First-principles data

Compound	Space group	System	experiment	Theory	Remark	Result
HfRh3B	No. 221	neutral hafnium vacancy, 35-atom cell, μi = μi(pure element)	-	r2SCAN+rVV10	-	ΔEf 4.92 eV
Ti5IrGa2	I4/mmm	Al substituting for Ga, 12.5% Al	-	HSE06	doubtful: the cells may differ in a second way, such as a distortion that only some of them made, so their differences needn't come from the stated change	density of states within about 0.4 eV of the Fermi energy 0.480 states/eV per atom
BaSrMg10Ni4	No. 12	-	-	PET-OMat-S (machine-learned potential)	-	atomic volume 22.2 Å^3/atom
Ta2MoGa2	P4/mbm	-	-	r2SCAN	-	density of states within about 0.4 eV of the Fermi energy 0.340 states/eV per atom
MgY2Ag	No. 225	platinum dopant on a silver site, on 1 of 8 sublattice sites	-	r2SCAN	-	a 7.397 Å; avg. dopant–NN distance (8 neighbors) 3.100 Å; relative change in mean atomic volume -1.212 %
Ca2MgAsSb	No. 36	sodium dopant on a calcium site (9-fold site), on 1 of 12 sublattice sites	-	optB88-vdW	-	calculated widest gap in the density of states around EF 1.153 eV; calculated energy gap between occupied and unoccupied states 0.000 eV
MnPd12Au3	No. 123	-	-	r2SCAN	doubtful	spin polarization near EF -12.17 %
MnPt3Sb8	R-3	neutral H interstitial, 24-atom cell, from the pure elements	-	r2SCAN	not the ground state	ΔEf 0.46 eV
MgHf2Ni2	-	(100)-oriented slab, ca. 7 Å thick, in the ordered crystal's own setting, outermost Hf sites occupied by Ti	-	HISS	-	calculated energy gap 0.00 eV
NbO	No. 221	tungsten dopant on a niobium site, with 16.7% tungsten	-	PBEsol+SOC	-	density of states within about 0.4 eV of the Fermi energy 0.489 states/eV per atom
CaNb6Sn6	No. 191	gallium dopant on a tin site (site 1 of 3), on 1 of 12 sublattice sites	-	rVV10	-	density of states within about 0.4 eV of the Fermi energy 0.597 states/eV per atom
Co4Pd8Ni3Pt	No. 160	-	-	r2SCAN	-	calculated energy gap 0.00 eV
Hf2Co6B	-	(111)-oriented slab, ca. 9 Å thick, in the ordered crystal's own setting, outermost Co sites occupied by Ni	-	r2SCAN	doubtful	WF 4.76 eV
K2NiF4-type Ca2SiO4	-	(1 0 0) slab, film thickness 8.9 Å	-	LDA	-	calculated smallest valence-to-conduction band gap at the same k-point 3.576 eV
Au3In2Sb2	P-1	-	-	r2SCAN	-	a 4.419 Å; lattice parameter b 6.842 Å; c 6.880 Å; density 10.49 g/cm^3; average nearest-neighbour interatomic distance 2.744 Å; average distance from Au to its 7 nearest neighbors 2.855 Å
ZrCoSi	Pnma	Al substituting for Si, 1 in 8	-	r2SCAN	-	a 6.476 Å; lattice parameter b 3.876 Å; c 7.063 Å; avg. dopant–NN distance (9 neighbors) 2.640 Å; relative change in mean atomic volume 0.988 %
RuRh2Al3	No. 123	indium dopant on an aluminum site (8-fold site), on 1 of 12 sublattice sites	-	LDA	-	density of states within about 0.4 eV of the Fermi energy 0.327 states/eV per atom
AgCu6In	No. 187	-	-	r2SCAN+D3(BJ)	-	density of states within about 0.4 eV of the Fermi energy 0.247 states/eV per atom
CoAuSn4	P4/mmm	-	-	PET-OMat-S (machine-learned potential)	-	atomic volume 22.9 Å^3/atom
CaBi2O6	No. 162	(11-20) slab, film thickness 11.1 Å	-	HSE06	-	calculated smallest valence-to-conduction band gap at the same k-point 2.373 eV
Np2Pt2In	No. 127	-	-	r2SCAN+SOC	-	calculated energy gap 0.00 eV
SrBi2O6	No. 162	niobium dopant on a bismuth site, with 16.7% niobium	-	PBEsol	-	calculated energy gap between occupied and unoccupied states 1.528 eV
TaWMo2C4	P3m1	(11-20) surface, 5.8 Å film	-	PBEsol	-	density of states within about 0.2 eV of the Fermi energy 0.569 states/eV per atom
MgPb3S4	R-3m	neutral Pb vacancy (site 2 of 2), 32-atom cell, from the pure elements	-	OFR2	-	ΔEf 2.29 eV
Be2H3BO5	No. 1	neutral oxygen vacancy (site 2 of 5), 33-atom cell, μi = μi(pure element)	-	r2SCAN+D3(BJ)	-	ΔEf 7.36 eV
pyrochlore La2Sn2O7	-	carbon dopant on an oxygen site (next to 2 Sn), on 1 of 28 sublattice sites	undoped La2Sn2O7 (pyrochlore, Fd-3m): band gap 4.5 eV	DD-RSH-CAM	-	calculated widest gap in the density of states around EF 3.549 eV; calculated energy gap between occupied and unoccupied states 3.549 eV; net spin magnetization integrated over the cell 2 μ_B; largest single-site spin moment (m_max) 1.201 μ_B
MgAuSb	No. 216	(1 1 0) slab, film thickness 9.1 Å	-	r2SCAN	-	average nearest-neighbour interatomic distance 2.725 Å; film thickness measured between the outermost atomic centers 7.189 Å; minimum distance between any two atoms 2.621 Å
PdNiGe2	No. 11	gallium dopant on a germanium site (8-fold site), with 25% gallium	-	r2SCAN	-	a 5.626 Å; lattice parameter b 3.390 Å; c 6.136 Å; avg. dopant–NN distance (8 neighbors) 2.586 Å; relative change in mean atomic volume -0.811 %
CaFeO2	P4/mmm	-	-	AM05	-	density of states within about 0.4 eV of the Fermi energy 0.639 states/eV per atom; spin polarization near EF -99.26 %; largest single-site spin moment (m_max) 3.466 μ_B
Ni2SiO4 spinel	-	-	-	PBEsol+DMFT	-	largest long-lived d-shell local moment in the paramagnetic state 1.872 μ_B; maximum short-time (τ = 0) d-shell moment 1.905 μ_B
Nb8Mn	No. 139	(1 0 0) slab, film thickness 9.7 Å	-	HSE06	doubtful: it includes the strain energy of another functional's geometry	surface energy per unit area 2.46 J m-2
LaIr2Si2	Fmmm	-	LaIr2Si2 (I4/mmm): volume 17.18 Å³/atom (diffraction)	PET-OMAD-S (machine-learned potential)	-	atomic volume 17.2 Å^3/atom